compound & symmetry & case & method & remark & result & experimental value \\
\hline
SnSi₃O₈ & Cmmm, No. 65 & Vac_O× (next to 3 Si), 24-atom supercell & HSE & - & calculated widest gap near the Fermi level 3.354 eV; calculated gap between filled and empty levels 3.354 eV & - \\
Ba₂CaWO₆ & I4/m, No. 87 & Liᵢ×, 30-atom supercell & DFT-LDA & - & calculated widest gap near the Fermi level 2.986 eV; calculated gap between filled and empty levels 0.000 eV & undoped Ba2CaWO6 (I4/m): band gap 3.6 eV (powder, diffuse reflectance) \\
K3Cl2Br & P-3m1 & neutral Cl-on-Br antisite, 36-atom cell & vdW-DF-cx & - & calculated widest gap near the Fermi level 4.675 eV; calculated gap between filled and empty levels 4.675 eV & - \\
Mg₃CdZn₂O₆ & P3m1, No. 156 & - & DFT-LDA & - & calculated widest gap near the Fermi level 1.010 eV; calculated gap between filled and empty levels 1.010 eV & - \\
BaSrTi₂O₆ & I4mm, No. 107 & - & PBE0 & - & calculated widest gap near the Fermi level 4.059 eV; calculated gap between filled and empty levels 4.059 eV & Ba0.5Sr0.5TiO3 (alloy, Pm-3m): optical gap 3.05 eV (film, spin-coated at 5500 rpm on Si, annealed at 850 C, Tauc plot from reflectance) \\
Ge3Si3N8 & P-6 & - & HSEsol & - & calculated widest gap near the Fermi level 4.780 eV; calculated gap between filled and empty levels 4.780 eV & - \\
InAl₂P₂As & P3m1, No. 156 & - & r²SCAN & - & calculated widest gap near the Fermi level 1.075 eV; calculated gap between filled and empty levels 1.075 eV & - \\
GeSi₃O₈ & C2, No. 5 & Vac_Si× (site 2 of 2), 24-atom supercell & PBE0@PBE & doubtful & calculated widest gap near the Fermi level 3.188 eV & - \\
CuP₂ & P2₁/c, No. 14 & - & HSE & - & calculated widest gap near the Fermi level 1.465 eV; calculated gap between filled and empty levels 1.465 eV & band gap 1.55 eV (optical absorption edge at room temperature) \\
GeSi3 & P2/m & - & GGA-PBEsol & - & calculated widest gap near the Fermi level 0.357 eV; calculated gap between filled and empty levels 0.357 eV & - \\
Mg₂ZnPAs & P3m1, No. 156 & - & GGA-PBEsol & - & calculated widest gap near the Fermi level 0.624 eV; calculated gap between filled and empty levels 0.624 eV & - \\
WMoS3Te & P3m1 & - & rev-vdW-DF2 & - & calculated widest gap near the Fermi level 0.566 eV; calculated gap between filled and empty levels 0.566 eV & - \\